{"compound": "Ba2MgP2", "space_group": "#36", "method": "HSE06", "calculated bandgap energy [eV]": 1.56}
{"compound": "Fe4Co5", "space_group": "#139", "method": "r²SCAN", "Fe 3d electron count per atom (filled states)": 6.7, "occupied Fe 3d band centre relative to EF [eV]": -3.19, "Co 3d electron count per atom (filled states)": 7.7, "occupied Co 3d band centre relative to EF [eV]": -3.05}
{"compound": "FeRh6Zn5", "space_group": "#71", "method": "r²SCAN", "mean Bader basin volume V_Bader of Fe [Å³]": 10.0, "mean Bader basin volume V_Bader of Rh [Å³]": 16.2, "mean Bader basin volume V_Bader of Zn [Å³]": 10.4}
{"compound": "Ba2La2NiW2O12", "space_group": "#166", "observed": "Ba2La2NiW2O12 (R-3): saturation moment per atom 0.09842 μB (powder, 2 K, SQUID saturation magnetization)", "method": "r2SCAN+U", "magnetic polarization J [T]": 0.092}
{"compound": "MgCoSnO4", "space_group": "#74", "method": "r2SCAN+U", "elastic stiffness C44 [GPa]": 88.2, "elastic stiffness C55 [GPa]": 75.7, "elastic stiffness C66 [GPa]": 44.2}
{"compound": "Rb2SnF6", "space_group": "#164", "system": "Sn-119 Moessbauer spectrometry", "method": "r²SCAN", "Sn isomer shift δ (vs. CaSnO3 or SnO2) [mm/s]": -0.24, "nuclear quadrupole splitting of Sn [mm/s]": -0.28, "principal EFG component Vzz at the Sn site [×10²¹ V/m²]": 3.33, "tin electric field gradient (EFG) asymmetry parameter": 0.00}
{"compound": "LaCeCd2As2O2", "space_group": "#99", "method": "r²SCAN", "mean Bader basin volume V_Bader of La [Å³]": 20.3, "mean Bader basin volume V_Bader of Ce [Å³]": 19.7, "mean Bader basin volume V_Bader of Cd [Å³]": 19.4, "mean Bader basin volume V_Bader of As [Å³]": 29.1, "mean Bader basin volume V_Bader of O [Å³]": 13.5}
{"compound": "Sc3Au9Zn2", "space_group": "Immm", "method": "r²SCAN", "resistivity × MFP, worst axis [×10⁻¹⁶ Ω m²]": 20.9}
{"compound": "Sc3MgN", "space_group": "P21/m", "method": "r²SCAN", "plasma frequency ωp [eV]": 1.90, "root mean square (RMS) electron velocity on the Fermi surface [×10⁵ m/s]": 2.15, "bulk resistivity × electron mean free path [×10⁻¹⁶ Ω m²]": 31.7, "plasma frequency along the direction where it is lowest [eV]": 0.84, "plasma frequency along the direction where it is highest [eV]": 2.33, "ρ0λ along the best axis [×10⁻¹⁶ Ω m²]": 20.7}
{"compound": "AcNF", "space_group": "#12", "method": "r2SCAN shifted to the HSE06 gap", "n∞": 2.22, "clamped-ion dielectric permittivity ε(∞)": 4.92, "refractive index at a wavelength of 589 nm": 2.38, "long-wavelength refractive-index anisotropy": 0.207, "589 nm birefringence": 0.344, "lowest photon energy with direct absorption coefficient α_dir ≥ 1 μm⁻¹ [eV]": 1.77}
{"compound": "Sc3Ru3Ge2As", "space_group": "#189", "method": "r²SCAN", "heat of formation [eV/atom]": -0.87}
{"compound": "C20H20Cl14Hg3N4", "space_group": "#2", "method": "r2SCAN+rVV10", "calculated minimum direct band gap [eV]": 3.14, "calculated band gap including spin-orbit coupling [eV]": 3.10}
{"compound": "HfTa2Al4", "space_group": "#139", "method": "r²SCAN", "heat of formation [eV/atom]": -0.36}
{"compound": "Ca2ZnBi2", "space_group": "#14", "method": "r2SCAN+rVV10 shifted to the HSE06 gap", "n∞": 3.77, "clamped-ion dielectric permittivity ε(∞)": 14.2, "refractive index at a wavelength of 589 nm": 4.69, "long-wavelength refractive-index anisotropy": 0.103, "589 nm birefringence": 0.364, "lowest photon energy with direct absorption coefficient α_dir ≥ 1 μm⁻¹ [eV]": 0.95}
{"compound": "Rb3Ca2Br7", "space_group": "I4/mmm", "method": "r2SCAN+rVV10", "electron effective mass for density of states calculations [mₑ]": 0.39, "effective density of states in the conduction band at room temperature [per cm³]": 6e+18, "splitting between the lowest and second-lowest conduction bands [eV]": 0.33, "hole mass [mₑ]": 3.5, "DOS effective mass m*_DOS (holes) [mₑ]": 4.6, "valence band effective density of states Nv at room temperature [per cm³]": 2.5e+20}
{"compound": "beta-C2H2CaO4", "method": "r2SCAN+SOC", "VB spin splitting [meV]": 2, "SOC-induced conduction-band spin splitting [meV]": 0.00}